OFR2 predicts that a neutral Pt-on-Nb antisite in NbPt5Pd2 (I4/mmm) (32-atom cell) has a density of electronic states g(E) within roughly 0.4 eV on either side of the Fermi level of 1.000 states/eV per atom. vdW-DF-cx gives MgAsP (Pna2_1) a hole eff. mass (directional harmonic avg.) of 0.843 m₀. SCAN+rVV10 predicts that a neutral titanium-site vacancy (V_Ti) in TiCrAl6 (P4/mmm) (simulation box of 32 atoms) has a density of electronic states g(E) within roughly 0.4 eV on either side of the Fermi level of 0.401 states/eV per atom, a spin polarization around the Fermi energy of -15.82 %, a net μ_spin per cell of 10.23 μB and a maximum local spin moment of 2.984 μB. HSE06 predicts that a (100)-oriented surface of SrSeO4 (Cmcm) (11.2 Å thick layer) has an ionization potential of 8.69 eV. PBEsol gives chlorine substituting for phosphorus (Cl_P) in V3P (Pm-3n) (substitution level 1/8) a density of electronic states g(E) within roughly 0.4 eV on either side of the Fermi level of 0.612 states/eV per atom. r2SCAN predicts that a (11-20)-oriented surface of 3R-CaGe2 (9.9 Å thick layer) has a surface energy per unit area of 1.02 J/m². PET-OMAD-S (machine-learned potential) gives Ca substituting for Au in L12 AuCu3 (Pm-3m) (1 in 8) a substitution energy E_sub of 0.88 eV. r2SCAN predicts that Hf5NiSb3 (P6_3/mcm) has a lattice constant a of 8.531 Å and a lattice parameter c of 5.699 Å. In experiments on it, a = 8.469, c = 5.715 Å (Hf5Sn3Cu type). MACE-MPA-0+D3(BJ) (machine-learned potential) gives zirconium substituting for scandium (Zr_Sc) in a sheet of ScOBr (substitution level 1/8) a substitution energy E_sub of 0.62 eV. rVV10 gives Mo4S5Se2Te (Pm) (remark: doubtful) a CBM effective mass of 0.71 m₀. Tersoff (force field) predicts that Si11Ge (C2) has a G_VRH of 29.85 GPa, a modulus of elasticity (Hill average) of 74.42 GPa, a maximum zone-centre vibrational frequency of the computational cell of 527.3 cm-1, a VRH Poisson's ratio of 0.246, an estimated Vickers hardness (empirical correlation) of 4.508 GPa and a polycrystalline longitudinal sound velocity of 5.681 km s⁻¹. PBEsol predicts that titanium substituting for tin (Ti_Sn) in CoSn2 (I4/mcm) (substitution level 1/16) has a density of electronic states g(E) within roughly 0.4 eV on either side of the Fermi level of 0.578 states/eV per atom. r2SCAN+rVV10 predicts that a (100)-oriented surface of W2CoPt (I4/mmm) (5.6 Å thick layer) (remark: doubtful) has a density of electronic states g(E) within roughly 0.2 eV on either side of the Fermi level of 1.041 states/eV per atom. HSE06 gives a neutral Co-on-Ge antisite in SrCo2GeN (Cmcm) (30-atom cell) (remark: doubtful: the cells may be in different spin or electronic states, so their differences needn't come from the stated change) a net μ_spin per cell of 24.96 μB and a maximum local spin moment of 2.198 μB. rVV10 predicts that Nb5SeO (Cmmm) has a cell volume per atom of 18.5 Å3/atom. PET-OMat-S (machine-learned potential) gives Na2AuSn3 (P6_3/mmc) a formation energy of -0.29 eV/atom. PBEsol gives wüstite (FeO) a density of electronic states g(E) within roughly 0.4 eV on either side of the Fermi level of 0.772 states/eV per atom, a spin polarization around the Fermi energy of -81.15 % and a maximum local spin moment of 3.604 μB. Experiment gives it an ordered moment of 4.03 μB (for Fe, for the composition Fe₀.₉₉O, at 8 K, by neutron diffraction, on a powder). PBEsol gives SrCuBi (P63/mmc) a calculated ε(lowest unoccupied) − ε(highest occupied) of 0.000 eV. r2SCAN predicts that a (10-10) film of Mg6La2Ge3 (about 7 Å thick (on the ordered crystal's own axes)) has a workfunction of 3.69 eV. SG4 predicts that Ir14PtAl3 (Pm) (two widely spaced dopants) (remark: doubtful: it includes the strain energy of another functional's geometry) has a defect pairing energy (negative when pairing is favourable) of 0.165 eV. r2SCAN gives HfTi2Co2Li3 (Ama2) a density of electronic states g(E) within roughly 0.4 eV on either side of the Fermi level of 0.698 states/eV per atom and a mixing energy relative to Hf3Co2Li3 and Ti3Co2Li3 in the P-62m structure of 13.91 meV per atom. r2SCAN+rVV10+SOC predicts that Pt4Pd3Sb (C2/m) has a density of electronic states g(E) within roughly 0.4 eV on either side of the Fermi level of 0.881 states/eV per atom. PBEsol predicts that a (001)-oriented surface of Ti2CuAl (P2_1/m) (15.0 Å thick layer) has a density of electronic states g(E) within roughly 0.2 eV on either side of the Fermi level of 1.216 states/eV per atom. r2SCAN gives Au5Zn4Ge (P4/mmm) a formation energy of -0.11 eV/atom. r2SCAN+rVV10 predicts that Mg2NiIn8 (P4/mmm) has a density of electronic states g(E) within roughly 0.4 eV on either side of the Fermi level of 0.393 states/eV per atom. HSE06 predicts that the (101) surface of Ta4VMn5 (P4/mmm) (5.9 Å film) has a calculated Eg of 0.00 eV. HSE06 predicts that Ni5Al (P-62m) (remark: doubtful: it includes the strain energy of another functional's geometry) has a formation energy of -0.25 eV/atom. r2SCAN gives In substituting for Ru in CaNi2RuO6 (R3) (1 in 4) (remark: doubtful: the cells may differ in a second way, such as a distortion that only some of them made, so their differences needn't come from the stated change) a density of electronic states g(E) within roughly 0.4 eV on either side of the Fermi level of 0.171 states/eV per atom and a spin polarization around the Fermi energy of 12.61 %. MACE-MPA-0 (machine-learned potential) gives K2AgAuSeS (Cm) a bulk modulus of 31 GPa. TM gives a neutral barium-site vacancy (V_Ba) (6-fold site) in Ba2Cd2Sb3 (C2/m) (simulation box of 28 atoms) a calculated ε(lowest unoccupied) − ε(highest occupied) of 0.000 eV. PBEsol predicts that the (100) surface of W6Mo (I4/mmm) (6.3 Å film) has a surface energy per unit area of 4.22 J/m². AM05 gives neutral palladium on the indium site (Pd_In) in YPd9In2 (P4/mmm) (24-atom supercell, referenced to the pure elements) (remark: doubtful: it includes the strain energy of another functional's geometry) a ΔEf of 2.14 eV.